At the PET-OMat-S (machine-learned potential) level, Hf2MoIn in No. 123 (remark: without LO-TO splitting) shows a highest Γ-point phonon frequency of 188 cm^-1.
At the DFT (PBEsol) level, TiHfMoC3 in No. 44 (remark: without LO-TO splitting) shows a highest Γ-point phonon frequency of 680 cm^-1.
At the DFT (r2SCAN) level, Pb2ZnSSe2 in No. 156 (remark: without LO-TO splitting) shows a highest Γ-point phonon frequency of 288 cm^-1.
According to DFT (PBEsol), CaZnO2 in No. 63 (remark: without LO-TO splitting) has a highest Γ-point phonon frequency of 625 cm^-1.
According to hybrid DFT (HSE06), MgMo2S4 in No. 227 (remark: without LO-TO splitting) has a highest Γ-point phonon frequency of 442 cm^-1.
According to rVV10, GaGeTe in C2/m (+0.75% uniaxial strain along [100]) (remark: doubtful: it relaxed to a cell whose proportions differ from the given one's by over 8%; without LO-TO splitting) has a highest Γ-point phonon frequency of 267 cm^-1. In experiments on unstrained GaGeTe (alpha, trigonal layered, R-3m), the highest zone-centre phonon is 296 cm⁻¹ (300 K, Raman scattering).
According to DFT (PBEsol), KIn3Br4 in No. 65 (remark: without LO-TO splitting) has a highest Γ-point phonon frequency of 120 cm^-1.
At the DFT (PBEsol) level, Pt3In2Te2 in No. 166 (remark: without LO-TO splitting) shows a highest Γ-point phonon frequency of 211 cm^-1.
At the DFT (r2SCAN) level, MgZn3W4O16 in No. 3 (remark: without LO-TO splitting) shows a highest Γ-point phonon frequency of 909 cm^-1.
At the DFT (PBEsol) level, Al7As5Sb2 in No. 119 (remark: without LO-TO splitting) shows a highest Γ-point phonon frequency of 369 cm^-1.
At the DFT (PBEsol) level, PtNi2Ga3 in No. 123 (remark: without LO-TO splitting) shows a highest Γ-point phonon frequency of 212 cm^-1.
At the DFT (r2SCAN) level, ZnPt5P in No. 123 (remark: without LO-TO splitting) shows a highest Γ-point phonon frequency of 337 cm^-1.
According to DFT (PBEsol), InLaYAl in No. 216 (remark: without LO-TO splitting) has a highest Γ-point phonon frequency of 209 cm^-1.
According to rVV10, TaSe2 in No. 166 (under uniaxial strain of -0.75% in the [11-20] direction) (remark: without LO-TO splitting) has a highest Γ-point phonon frequency of 252 cm^-1.
According to rVV10, InI in No. 67 (remark: without LO-TO splitting) has a highest Γ-point phonon frequency of 131 cm^-1.
According to DFT (r2SCAN), BeHg2ZnTe4 in R3m (+2.4% biaxial strain in the (10-10) plane, other dimensions held) (remark: without LO-TO splitting) has a highest Γ-point phonon frequency of 434 cm^-1.
According to DFT (PBEsol), wurtzite ZnS in No. 186 (under uniaxial strain of +1.5% in the [1-100] direction) (remark: without LO-TO splitting) has a highest Γ-point phonon frequency of 335 cm^-1. Experiment gives unstrained ZnS (F-43m) a highest zone-centre phonon of 278 cm⁻¹ (at 16 K, by Raman scattering).
At the DFT (PBEsol) level, Ti2PdFeZn2In2 in No. 115 (remark: without LO-TO splitting) shows a highest Γ-point phonon frequency of 262 cm^-1.
At the hybrid DFT (HSE06) level, LiRuIn2 in Fm-3m (remark: without LO-TO splitting) shows a highest Γ-point phonon frequency of 350 cm^-1.
According to DFT (PBEsol), Li2CdSnTe4 in No. 121 (remark: without LO-TO splitting) has a highest Γ-point phonon frequency of 343 cm^-1.
According to DFT (PBEsol), Mg6Cu2Pd in P-3m1 (remark: without LO-TO splitting) has a highest Γ-point phonon frequency of 313 cm^-1.
At the WC level, InGaPBi in P3m1 (on the lattice of InGaPSb) (remark: without LO-TO splitting) shows a highest Γ-point phonon frequency of 345 cm^-1.
According to hybrid DFT (HSE06), Sr3MgAg2 in No. 123 (remark: without LO-TO splitting) has a highest Γ-point phonon frequency of 158 cm^-1.
According to PET-OMat-S (machine-learned potential), TaNb2VC4 in No. 156 (remark: without LO-TO splitting) has a highest Γ-point phonon frequency of 678 cm^-1.